Within GGA-PBE, L12 FeNi3 is found to have an a of 3.543 Å, a ρ_calc of 8.659 g/cm3, an average nearest-neighbor distance of 2.505 Å and a minimum interatomic distance of 2.505 Å. When FeNi3 (Pm-3m) is measured, a = 3.545 Å (295 K).
A neutral arsenic-on-gallium antisite in GaIn2As3 in P3m1, no. 156 (24-atom cell) was studied in GGA-PBEsol, where its calculated E_gap (HOMO-LUMO) equals 0.000 eV.
Within vdW-DF, NiPdGe2(010) surface in P21/m, no. 11 (7.0 Å film) (remark: doubtful) is found to have a near-Fermi-level density of states (DOS, window half-width ≈ 0.2 eV) of 0.416 states/eV per atom.
Within GGA-PBEsol, ordered Mg0.5Hg0.5Se in P-4m2, no. 115 is found to have an electron effective mass m* of 0.07 m_0.